DFT (LDA) run on HfCrCSi (#160) finished: DOS near E_F (about ±0.2 eV) = 0.600 states/eV per atom, average v_F = 2.334 10⁵ m/s
DFT-PBEsol run on PtCuAsS2 (#36), ε_[010] = +2.4%, uniaxial finished: volume per atom = 17 Å^3/atom [experiment: unstrained PtCuAsS2 (Cmc21): volume = 17.45 Å³/atom (diffraction)]
rigid-ion Morse (force field) run on Sn2TiSiO8 (#35) finished: volume per atom = 11 Å^3/atom
DFT-r2SCAN run on WSSe, sheet, +0.8% biaxial strain in its plane finished: E_strained − E_unstrained = 1.976 meV per atom, mean in-plane stress (σ_xx + σ_yy)/2 (negative in compression) = 1.345 N/m
HSE06@PBE run on rock-salt magnesium sulphide, ε_biax = -1.5% in the (001) plane finished: calculated smallest direct gap = 4.848 eV
DFT-PBEsol run on ordered Si0.5Ge0.5 (#119), -2.4% equibiaxial strain in (001), other strain components zero finished: average distance from each atom to its closest neighbor = 2.352 Å, smallest first-neighbour distance of silicon = 2.333 Å, longest Si bond length in the first coordination shell = 2.360 Å
DFT-r2SCAN run on WSiC2 (#160) (remark: doubtful: it includes the strain energy of another functional's geometry) finished: formation energy = 0.2 eV atom⁻¹
HSEsol run on magnesium germanium nitride (#166), ε_[0001] = -1.6%, uniaxial finished: calculated VBM–CBM gap = 3.5 eV [experiment: MgGeN2 (Pna21): band gap = 4.28 eV (film, optical transmittance)]
DFT (LDA) run on lanthanum yttrium sulfide (#156) (remark: without LO-TO splitting) finished: top zone-centre optical mode = 299 1/cm
r2SCAN+rVV10 run on titanium mononitride (#139) finished: calculated VBM–CBM gap = 0.0 eV [experiment: TiN (rock-salt (B1), Fm-3m): band gap = 0 eV (a metal, no gap)]
DFT-PBEsol run on Tl2N2O3S3 (#6) finished: formation energy = -0.2 eV atom⁻¹
DFT-PBEsol run on In2BAlN4 (#82) finished: unit-cell parameter a = 4.564 Å, c lattice constant = 8.535 Å, density ρ = 6.042 g/cm³, average distance from each atom to its closest neighbor = 1.783 Å, smallest first-neighbour distance of indium = 2.147 Å, longest In bond length in the first coordination shell = 2.191 Å
DFT (LDA) run on ZrGeTe (#129), under uniaxial strain of +2.4% in the [001] direction, other dimensions fixed finished: frequency of the lowest Γ-point optical mode (negative values denote imaginary frequencies) = 92.48 1/cm
SevenNet-l3i5 (machine-learned potential) run on LuIn2GaO6 (#146) finished: volume per atom = 13 Å^3/atom
DFT-r2SCAN run on YScAlN3 (#38) finished: longest Al bond length in the first coordination shell = 2.283 Å
DFT-PBE run on CoCuSn2 (#58) finished: density ρ = 8.291 g/cm³, average distance from each atom to its closest neighbor = 2.584 Å, unit-cell parameter a = 5.076 Å, b-axis lattice constant = 7.124 Å, c lattice constant = 3.987 Å, average distance from the Co site to its 8 nearest neighbors = 2.624 Å
DFT (LDA) run on nickel antimonide (#194), initialized in the wurtzite phase (remark: doubtful) finished: average v_F = 5.767 10⁵ m/s
DFT-PBEsol run on KCaCO3F (#187), ε_biax = -1% in the (0001) plane finished: calculated smallest direct gap = 4.389 eV
DFT-PBEsol run on Cr3Se4, sheet finished: work function φ = 5.1 eV
DFT-PBEsol run on Sn2HfRuO6 (#12) finished: DOS near E_F (about ±0.2 eV) = 0.393 states/eV per atom, spin polarization around the Fermi energy = -61.18 %, maximum site-projected spin moment = 1.236 μB
SevenNet-l3i5 (machine-learned potential) run on PdNiSi2 (#31) finished: volume per atom = 14 Å^3/atom
DFT-PBE run on AlBN2 (#156) finished: G_VRH = 136.5 GPa, Hill Young's modulus E_H = 344.7 GPa, elastic constant C11 = 412.9 GPa, elastic constant C12 = 161.4 GPa, elastic constant C13 = 106.9 GPa
GFN1-xTB (tight binding) run on ordered WS1.5Se0.5 (#8), ε_biax = -2% in the (100) plane finished: E_strained − E_unstrained = 10.34 meV per atom, average in-plane stress (tensile positive) = -4.974 GPa
PBE+D3(BJ) run on ordered GaTe0.25Se0.5S0.25 (#160) finished: formation energy = -0.5 eV atom⁻¹